First-principles data

orthorhombic magnesium hydroxide in Pmn2₁, No. 31 / r2SCAN meta-GGA / mass per unit volume: 2.53 g/cc / E_hull (compound itself excluded from the hull): 56 meV per atom / cohesive energy: 4.23 eV per atom; vs expt.: Mg(OH)2 (P-3m1): cohesive energy 2005.9 kJ/mol, or 4.1579 eV per atom (enthalpy of atomisation at 298 K); Mg(OH)2 (brucite, P-3m1): density 2.4 g/cm³
Pd3S4Cl2 in P-1 / HSE06 hybrid DFT / computed bandgap: 1.34 eV
orthorhombic bismuth ferrite in Ima2, No. 46 / r2SCAN+U / maximum altermagnetic spin splitting: 0.33 eV / average AM spin splitting: 0.057 eV / energy of the lowest non-altermagnetic order relative to the lowest altermagnetic order: 53.7 meV per magnetic atom
rhombohedral Sr₂Rh₃Ag in R3̄m, No. 166 / DFT (PBEsol) / volume per atom: 19.2 Å3/atom
monoclinic U₂Mo₃Si₄ in P2₁/c, No. 14 / r2SCAN meta-GGA / computed bandgap: 0.00 eV
rhombohedral indium oxychloride in R3̄m, No. 166 / HSEsol / computed bandgap: 3.94 eV
TaSiICl7 in P1 / r2SCAN+rVV10 / mass per unit volume: 3.51 g/cc / cohesive energy: 3.78 eV per atom
rhombohedral Zr₅Ta₃C₈ in R3̄m, No. 166 / DFT (PBE) / formation energy: -0.80 eV per atom
orthorhombic CsLiPtS₂ in Fmmm, No. 69 / r2SCAN+rVV10 / mass per unit volume: 5.67 g/cc / E_hull (compound itself excluded from the hull): 118 meV per atom / cohesive energy: 3.95 eV per atom
rhombohedral Li₆YScO₆ in R3, No. 146 / r2SCAN meta-GGA / E_hull (compound itself excluded from the hull): 58 meV per atom
rhombohedral manganese selenide in R3m, No. 160 / DFT (PBE) / mass per unit volume: 5.50 g/cc / E_hull (compound itself excluded from the hull): 81 meV per atom / cohesive energy: 3.62 eV per atom / DOS at EF: 0.32 per eV per atom; vs expt.: MnSe (Fm-3m): density 5.59 g/cm³, cohesive energy 680 kJ/mol, or 3.52 eV per atom (heats of formation)
trigonal CaOs₂O₆ in P3̄1m, No. 162 / r2SCAN meta-GGA / mass per unit volume: 7.40 g/cc / E_hull (compound itself excluded from the hull): 2 meV per atom / cohesive energy: 5.59 eV per atom
RbFeO2 in Pna21 / r2SCAN+U / volume per atom: 17.2 Å3/atom; vs expt.: RbFeO2 (Pbca): volume 16.86 Å³/atom (298 K, diffraction)
KNaZnO2 in C2/c / r2SCAN meta-GGA / mass per unit volume: 3.55 g/cc / E_hull (compound itself excluded from the hull): -13 meV per atom / cohesive energy: 3.34 eV per atom
orthorhombic copper iron sulfide in Pna2₁, No. 33 / r2SCAN linear response, mean field / mean-field T_N from linear-response exchange constants: 1307 K
orthorhombic sodium lanthanum oxide in Pnma, No. 62 / HSE06 hybrid DFT / computed bandgap: 5.34 eV
cubic CoInF₃ in Pm3̄m, No. 221 / r2SCAN+U / formation energy: -2.10 eV per atom
monoclinic SbBO₂F₂ in Cc, No. 9 / r2SCAN+D4 / mass per unit volume: 4.61 g/cc
tetragonal YTiOs in P4/nmm, No. 129 / DFT (PBE) / mass per unit volume: 8.65 g/cc / E_hull (compound itself excluded from the hull): 149 meV per atom / cohesive energy: 6.28 eV per atom / DOS at EF: 1.63 per eV per atom
BeCO3 in Cc / PBE0 / volume per atom: 10.8 Å3/atom
orthorhombic LiCuMnS₂ in I2₁2₁2₁, No. 24 / r2SCAN meta-GGA / mass per unit volume: 3.58 g/cc / E_hull (compound itself excluded from the hull): 29 meV per atom / cohesive energy: 3.86 eV per atom
orthorhombic FeVOF₆ in Ima2, No. 46 / r2SCAN+U / mass per unit volume: 3.16 g/cc / E_hull (compound itself excluded from the hull): 114 meV per atom
orthorhombic La₂NiMn₅O₁₂ in Immm, No. 71 / r2SCAN meta-GGA / formation energy: -2.39 eV per atom
orthorhombic sodium pentazolate in Pmn2₁, No. 31 / HSE06 hybrid DFT / formation energy: 0.13 eV per atom